Formula  Space group  expt.  Method  Remark  Average volume per atom [Å^3/atom]
Eu9MgB20O41S2  P63/m  -  DFT (LDA)  -  9.7
tetragonal BiOI  P4/nmm  volume 24.34 Å³/atom (295 K, diffraction)  DFT-PBE  -  28.3
monoclinic Ba3V4O13  No. 15  volume 16.68 Å³/atom (diffraction)  HSE06+D3  -  16.3
paraelectric cesium dihydrogen phosphate  -  volume 14.67 Å³/atom (diffraction)  DFT-PBEsol  -  14.5
trigonal calcium iodide (CaI2)  No. 164  -  BEEF-vdW  -  44.9
monoclinic lithium azide (LiN3)  No. 12  -  DFT-r2SCAN  -  10.7
alpha-lithium nitride  -  volume 11.36 Å³/atom (diffraction)  BLYP  -  11.1
chalcopyrite-type zinc silicon phosphide  -  -  RPBE  -  19.8
CoF2  P42/mnm  volume 11.68 Å³/atom (diffraction)  r2SCAN0  -  11.5
monoclinic RbBa2P5O15  No. 7  volume 14.94 Å³/atom (173 K, diffraction)  r2SCAN+D4  -  14.9
zinc-blende GaP  F-43m  volume 20.24 Å³/atom (diffraction)  MS2  -  20.3
LaCu2  P6/mmm  volume 20.76 Å³/atom (diffraction)  DFT (LDA)  -  19.1
TiB  Pnma  volume 10.67 Å³/atom (diffraction)  MS2  -  10.5
cubic GdIr2  No. 227  volume 17.93 Å³/atom (diffraction)  r2SCAN+rVV10  -  17.8
spinel zinc chromite  -  volume 10.32 Å³/atom (298 K, diffraction)  vdW-DF3-opt2  -  10.3
tetragonal Na3PS4  P-421c  volume 21.44 Å³/atom (300 K, diffraction)  rev-vdW-DF2  -  21.1
hexagonal Sc5Ge3  No. 193  -  r2SCAN+D3  -  19.8
monoclinic sodium trihydrogen selenite (NaH3Se2O6)  No. 14  -  HSE06+D3  -  11.6
cubic boron antimonide  -  -  HSEsol  -  17.5
L12 NbRh3  -  volume 14.43 Å³/atom (diffraction)  HSE06+D3  -  13.7
triclinic AgBiP2S6  No. 2  volume 21.67 Å³/atom (293 K, diffraction)  DFT-HSE06  it relaxed far from the starting structure  24.1
zinc-blende indium phosphide  No. 216  volume 25.27 Å³/atom (diffraction)  DFT-PBE  -  26.4
B2 HfRu  -  volume 16.77 Å³/atom (diffraction)  DFT-PBE  -  17.1
monoclinic potassium disilicate (K2Si2O5)  No. 9  volume 15.15 Å³/atom (150 K, diffraction)  optB88-vdW  -  15.2